DFT results

* C4H5BrN2O (space group P-1), -2% biaxial strain in the (001) plane: HSE06+D3 calculated band gap 5.12 eV
* CsKGe2As2 (space group P3m1): r2SCAN elastic Debye temperature 237.4 K
* Sc3CuAu (space group P2/m): WC density of states within about 0.2 eV of the Fermi level 1.066 states/eV per atom
* W2CrRuN4 (space group P3m1): rMS-RPBEl density of states within about 0.2 eV of the Fermi level 0.588 states/eV per atom
* PtRuNiSi3 (space group Pm): MACE-MPA-0 (machine-learned potential) (remark: doubtful: it relaxed to a cell whose proportions differ from the given one's by over 8%) volume 13.2 Å³ per atom
* BaLaRu2O6 (space group P4/mmm): r2SCAN energy of formation -2.23 eV per atom
* Sc7Pd2Te2 (space group Imm2): PET-OMat-S (machine-learned potential) volume 22.7 Å³ per atom
* ScTa5 (space group Cmmm), at 1 GPa: r2SCAN density of states within about 0.2 eV of the Fermi level 1.264 states/eV per atom, enthalpy relative to the Cm structure -77.79 meV/atom
* Ta2W3TiC6 (space group P4mm): PET-OMat-S (machine-learned potential) energy of formation -0.25 eV per atom
* In2Sc3Ga2N7 (space group I4mm): r2SCAN volume 11.4 Å³ per atom
* WVTe4 (space group Cmm2): rev-vdW-DF2 volume 25.3 Å³ per atom
* PbC2O4 (space group C2/c), +0.8% biaxial strain in the (010) plane: r2SCAN+rVV10 (remark: doubtful) mean electron mass 2.93 electron masses
* rhombohedral perovskite LaAlO3: HSE06 calculated smallest direct gap 5.548 eV, shear modulus (Hill average) 101.3 GPa, Young's modulus (Hill average) 260.3 GPa, elastic constant C11 346.3 GPa, elastic constant C12 160.3 GPa, elastic constant C13 93.57 GPa [experimental value: band gap = 5.6 eV (perovskite), C11 = 337 GPa (Brillouin scattering and ultrasound), C12 = 151 GPa (Brillouin scattering and ultrasound), C13 = 93 GPa (Brillouin scattering and ultrasound)]
* Ag2CoAl3 (space group P4/mmm): LDA density of states within about 0.2 eV of the Fermi level 0.422 states/eV per atom, spin polarisation near the Fermi level -20.84 %, largest spin moment on one atom 0.318 μB
* Cd2LuPt (space group Cmcm): PBEsol (remark: without LO-TO splitting) top optical phonon 159 cm⁻¹
* Co3Al2Se6 (space group R3), spins 120° order: PBEsol net moment 0.00 μB per atom
* ZnGaNO (space group Pca2_1), +1.5% uniaxial strain along [100]: PBEsol calculated band gap 1.23 eV
* Hf2TiO (space group Cc): HSE06 (remark: without LO-TO splitting) top optical phonon 482 cm⁻¹
* C10H6O6 (space group C2/c), at 1.5 GPa: PET-OMAD-S+D3(BJ) (machine-learned potential) (remark: without LO-TO splitting) top optical phonon 3214 cm⁻¹
* AuAg2InSn4 (space group P-3m1): MACE-MPA-0 (machine-learned potential) lowest optical phonon at the zone centre (negative if imaginary) 33.63 cm⁻¹
* Cs5AuO2Te (space group P4/mmm): MVS median energy of the optical transitions 6.633 eV
* Lu3S4 (space group C2/m): PET-OMat-S (machine-learned potential) lowest optical phonon at the zone centre (negative if imaginary) 76.18 cm⁻¹
* BaBi2O4 (space group R-3m): DD-r2SCANH calculated smallest direct gap 4.338 eV
* UNi2Sn (space group Fm-3m): LDA bulk modulus 175 GPa